At the r2SCAN level, Mg4HgTe5 (R-3m) (at 4 GPa) shows a cell volume per atom of 25 Å3/atom.
At the r²SCAN+rVV10 level, Re2MoTe6 (C2/m) (at 8 GPa) shows a D(E) averaged from about 0.2 eV below to about 0.2 eV above EF of 0.442 states/eV per atom.
According to ωB97X, Au4CdHgBr8 (Amm2) (on the lattice of Ag4CdHgBr8) has a calculated minimum vertical band gap of 6.664 eV and a 50th-percentile optical transition energy of 12.21 eV.
At the PBEsol+DMFT level, FeCo4Si2 (R-3m) shows a max. long-lived d moment (PM state) of 2.361 μ_B and a max. d-shell μ_inst of 2.615 μ_B.
According to RPA@r²SCAN, YAuAg (I4mm) (remark: doubtful: it includes the strain energy of another functional's geometry) has a formation enthalpy of -0.6 eV per atom.
According to r2SCAN, Rb2CuAuCl2Br4 (I4/mmm) has an average electron effective mass of 0.25 m_0.
According to PBEsol, Rb6H4ClF (C2/m) has a formation enthalpy of -0.9 eV per atom.
At the HSE06 level, LaP (Pm-3m) shows a D(E) averaged from about 0.2 eV below to about 0.2 eV above EF of 0.180 states/eV per atom and a mean Fermi speed of 5.109 10⁵ m/s.
According to HSEsol, Ge2Sb2Se5 (Cm) (+0.5% uniaxial strain along [100]) (remark: doubtful: the cells may differ in a second way, such as a distortion that only some of them made, so their differences needn't come from the stated change) has a calculated VBM–CBM gap of 0.3 eV.
According to r²SCAN+rVV10, TcCuF6 (R-3) (+1.5% biaxial strain in the (0001) plane) (remark: doubtful: the average over energy may be far from the value at the Fermi level itself, and can even change the other way) has a D(E) averaged from about 0.2 eV below to about 0.2 eV above EF of 1.515 states/eV per atom.
According to HSE06, W2MoCo3 (Pmm2) (+2.4% biaxial strain in the (010) plane, other dimensions held) has a calculated VBM–CBM gap of 0.0 eV.
According to r2SCAN, BiTlF6 (R-3) has a C13 of 19.69 GPa, a C33 of 52.18 GPa, a C44 of 23.35 GPa, a speed of sound (longitudinal, polycrystalline) of 2.180 km s⁻¹, a polycrystalline shear wave velocity of 1.277 km s⁻¹ and a Debye temperature from elastic wave velocities of 163.8 K.
At the HSE06 level, CF-type CaAl2O4 shows a calculated minimum vertical band gap of 6.768 eV.
According to PBEsol, Mo4TaN4 (I4/m) has a formation enthalpy of -0.6 eV per atom.
At the PET-OMat-S (machine-learned potential) level, Ag2PbS3 (Cmc21) shows a cell volume per atom of 26 Å3/atom.
At the LDA level, RbRhSe2 (R-3m) shows a cell volume per atom of 23 Å3/atom.
At the rigid-ion Morse (force field) level, Li2Si3O7 (Pbcm) (+0.8% uniaxial strain along [100]) shows a cell volume per atom of 12 Å3/atom. Experiment gives unstrained Li2Si3O7 (Pbcm) a volume of 11.95 Å³/atom (298 K, diffraction).
At the PBEsol level, Nb2Co7 (C2/m) (at 15 GPa) shows a dilatation ΔV/V of -5.529 %.
At the HSE03 level, MgZrPd2 (P6_3/mmc) shows a lowest optical-branch frequency at the BZ center (negative for an imaginary mode) of 65.80 cm-1.
According to AM05, Cs3MoO3Cl3 (R3) (remark: doubtful: it includes the strain energy of another functional's geometry) has a formation enthalpy of -2.1 eV per atom.
At the OFR2 level, Rh2Pt7 (Fmmm) shows a D(E) averaged from about 0.2 eV below to about 0.2 eV above EF of 1.885 states/eV per atom.
At the MACE-MPA-0 (machine-learned potential) level, SrPbHf2O6 (Imm2) (+1.5% biaxial strain in the (100) plane) shows an E_strain of 6.040 meV/atom and an average in-plane normal stress (+ tensile, − compressive) of 4.451 GPa.
According to r2SCAN, In7GaN5Sb3 (R3m) has a cell volume per atom of 21 Å3/atom.
At the PBEsol level, TaCu (Pm-3m) (remark: doubtful) shows an extinction coefficient κ (λ = 193 nm) of 2.064.